According to r2SCAN+rVV10, SiS2 in P21/c has a smallest splitting between the lowest and next conduction bands near the conduction band minimum of 0.81 eV, a m*$_e$ along the lightest axis of 0.38 m_0, a m*$_e$ along the heaviest axis of 0.88 m_0, a splitting between the spin-up and spin-down conduction band minima of 0.00 eV, a splitting between the lowest and next conduction bands at the conduction band minimum of 0.95 eV and a smallest separation ΔE$_{min}$ to the next band for near-edge hole states of 0.00 eV.
According to r2SCAN meta-GGA, tetragonal Cr2 O6 Sb1 in P4$_2$/mnm, tetragonal has a cell volume per atom of 10 A^3/atom.
According to r2SCAN+rVV10, KH2S3 in P1 has a shear modulus of 4 GPa and a Young modulus of 11 GPa.
At the r2SCAN meta-GGA level, the (011) surface of triclinic F1 O47 Sn15 Tc1 Zr8 in P1, triclinic shows an E$_{surf}$ of 1.2 J m⁻².
According to r2SCAN meta-GGA, brannerite-type MgV$_2$O$_6$ has a cell volume per atom of 11 A^3/atom. Experimentally, it has a volume of 11.28 Å³/atom (diffraction).
At the r2SCAN meta-GGA level, triclinic Lu3 Nb2 O12 W1 in P$\bar{1}$, triclinic shows a shear modulus of 50 GPa and a Young modulus of 130 GPa.
According to r2SCAN+rVV10, with faces that a learned potential relaxed and DFT didn't, tetragonal Ba1 Ga2 Mg1 in I4$_1$/amd, tetragonal (face: (0 0 1)) has a nanoparticle formation energy ΔE$_f$ at a size of 5 nm, using slab models relaxed only with a machine-learned interatomic potential of -0.088 eV atom⁻¹.
At the r2SCAN+U level, Bi2Mg6O9 in P-1 shows a heat of formation of -2.5 eV atom⁻¹.
According to r2SCAN meta-GGA, triclinic ordered Rb$_{1.75}$Li$_{0.25}$Pb$_2$O$_3$ in P1, triclinic has a cell volume per atom of 24 A^3/atom.
At the r2SCANh level, tetragonal B1 Cu2 Ga1 S4 in I$\bar{4}$, tetragonal shows a calculated band gap of 2.9 eV.
At the r2SCAN meta-GGA level, InAlP2 in P-4m2 shows a bulk elastic modulus of 79 GPa.
According to r2SCAN meta-GGA, hexagonal Al2 C3 Nb4 in P6$_3$/mmc, hexagonal has a calculated density of 6.12 g/cm³, an energy above the lowest-energy combination of other phases of 73 meV per atom, a crystal binding energy relative to isolated atoms of 6.75 eV atom⁻¹ and a density of states at the Fermi energy of 0.18 per eV per atom.
According to DFT (PBEsol), monoclinic Al2 Ti1 in C2/m, monoclinic has a calculated density of 3.61 g/cm³, an energy above the lowest-energy combination of other phases of 25 meV per atom and a density of states at the Fermi energy of 0.43 per eV per atom. Measurements on Al2 Ti1 (I41/amd) find a density of 3.512 g/cm³ (X-ray density).
According to r2SCAN meta-GGA, tetragonal Ca1 Ge1 Sc1 in I4/mmm, tetragonal has a magnetic moment of 0.0 μ_B/atom.
At the DFT (PBEsol) level, tetragonal Ag5 Ga1 In12 Zr30 in I422, tetragonal shows a calculated density of 7.68 g/cm³, an energy above the lowest-energy combination of other phases of 76 meV per atom and a density of states at the Fermi energy of 1.34 per eV per atom.
According to r2SCAN meta-GGA, 3R-AgInO$_2$ has a calculated band gap of 0.7 eV. When it is measured, the band gap is 2.1 eV (3-layer polytype, powder, diffuse reflectance).